* NbVAl6 (#123): r2SCAN-L volume per atom 15.0 Å^3/atom
* InHfSb (#129): r2SCAN+SOC volume per atom 24.1 Å^3/atom
* Cd2SSe (I41/amd), +0.75% biaxial strain in the (001) plane: DFT-PBEsol volume per atom 21.2 Å^3/atom
* CrVO4-type indium orthovanadate: PET-OMAD-S+D3(BJ) (machine-learned potential) volume per atom 13.3 Å^3/atom [experimental value: volume 13.53 Å³/atom (diffraction)]
* Mg2NiAl3 (#194): PET-OMat-S (machine-learned potential) volume per atom 16.4 Å^3/atom
* In3BiPt (#8): SG4 volume per atom 26.0 Å^3/atom
* B3 beryllium monosulfide, +1% [110] uniaxial strain: PET-OMat-S+D3(BJ) (machine-learned potential) volume per atom 14.0 Å^3/atom
* SnPb2SiO8 (#10): MACE-MPA-0 (machine-learned potential) volume per atom 12.4 Å^3/atom
* LiSb3O4Cl2 (#38), biaxial ε∥ = +2%, (100) plane: hybrid DFT (HSE06) volume per atom 17.1 Å^3/atom
* SiGe (#44), biaxial ε∥ = -2.4%, (001) plane: hybrid DFT (HSE06) volume per atom 21.8 Å^3/atom
* FeNi3Al4 (#123), biaxial ε∥ = +1.2%, (100) plane: DFT (r2SCAN) volume per atom 11.8 Å^3/atom
* MgHfIrGa (#216): revTPSS volume per atom 16.4 Å^3/atom